According to r2SCAN, AgScW$_2$O$_8$ in C2/c, #15 has an elastic constant C$_{46}$ of -19.2 GPa.
According to r2SCAN, HfMnGa2 in P4/mmm has a plasma energy of 3.68 eV, a root mean square (RMS) electron velocity on the Fermi surface of 5.00 ×10⁵ m/s, a λ × ρ$_0$ of 20.2 ×10⁻¹⁶ Ω m², an ω$_p$,min of 3.55 eV, a largest principal value of ω$_p$ of 3.74 eV and a resistivity–mean free path product along the best axis of 19.4 ×10⁻¹⁶ Ω m².
At the r2SCAN level, Pd$_2$PtAu in R3m, #160 shows a reflectance (λ = 450 nm) of 65 %, a reflectance (λ = 550 nm) of 67 %, a reflectance (λ = 633 nm) of 68 % and a reflectance (λ = 650 nm) of 69 %.
According to r2SCAN + spin-orbit coupling, C$_{16}$H$_{15}$NO$_8$ in P-1, #2 has a valence-band spin splitting of 0.00 meV, a linear-in-k valence-band spin-splitting parameter of 0.00 eV Å, a conduction-electron spin splitting of 0.00 meV and a coefficient α of the linear-in-k spin splitting in the conduction band of 0.00 eV Å.
According to r2SCAN, PtAuZn$_2$ in P4/mmm, #123 has a DOS at E$_F$ of 0.30 per eV per atom.
At the r2SCAN level, TbMo6S8 in R-3 (remark: metallic, and in good metals electrons carry most of the heat) shows a Pugh's ratio B/G of 2.00, a longitudinal sound velocity v$_L$ of 5.16 km/s, a sound velocity v$_T$ (shear mode) of 2.82 km/s, a Debye sound velocity v$_D$ of 3.15 km/s, a Debye temperature of 356 K and a κ$_{ph}$,min of 0.87 W/(m K).
According to r2SCAN, MgCo$_2$In$_5$ in P4$_2$/m, #84 (remark: metallic, and in good metals electrons carry most of the heat) has a Pugh's ratio B/G of 1.66, a longitudinal sound velocity v$_L$ of 4.46 km/s, a sound velocity v$_T$ (shear mode) of 2.58 km/s, a Debye sound velocity v$_D$ of 2.86 km/s, a Debye temperature of 314 K and a κ$_{ph}$,min of 0.72 W/(m K).
At the r2SCAN+rVV10 level, InTi$_4$Te$_8$ in R3m, #160 shows a volume of 28.6 Å³/atom.
At the HSE06 level, PaV$_3$O$_6$ in R3, #146 shows a calculated smallest direct gap of 1.58 eV and a calculated band gap including spin-orbit coupling of 1.57 eV.
According to r2SCAN, BaMg$_2$Ag$_4$Zn in R-3m, #166 has a G of 11.6 GPa, a Young's modulus (Y) of 32.2 GPa, a Poisson's ratio of 0.39, a ρ$_{calc}$ of 6.25 g/cm3, an inverse volume compressibility of 47.0 GPa and a universal anisotropy index A^U of 8.1.
At the r2SCAN+rVV10 level, CsPb$_3$Br$_7$ in C2/m, #12 shows an energy separation between the two highest valence bands of 0.01 eV.
At the r2SCAN level, Ce2Ni7-type Gd$_2$Co$_7$ shows a volume of 14.5 Å³/atom. Measurements on Gd2Co7 (R-3m) find a volume of 14.70 Å³/atom (diffraction).
According to HSE06, Cs$_2$HgCdF$_6$ in Fm-3m, #225 has a calculated E$_{gap}$ of 3.71 eV.
According to r2SCAN, TiRh$_5$Si in P4/mmm, #123 has a V$_{zz}$ at the Ti nucleus of -0.31 ×10²¹ V/m², a η$_Q$(Ti) of 0.00, a magnitude of e²qQ/h at the Ti site of 1.83 MHz, a highest pure quadrupole resonance frequency of titanium of 0.392 MHz, a V$_{zz}$ at the Si nucleus of 1.08 ×10²¹ V/m² and a η$_Q$(Si) of 0.00.
At the r2SCAN level, SrScRh$_2$ in P4/mmm, #123 shows a real permittivity ε′ at 633 nm of -3.4 and an imaginary part of the dielectric function at 633 nm of 11.
According to r2SCAN, YZrAu2 in Amm2 has an interband ε$_2$ at 3 eV of 7.7 and an interband ε$_2$ at 5 eV of 7.4.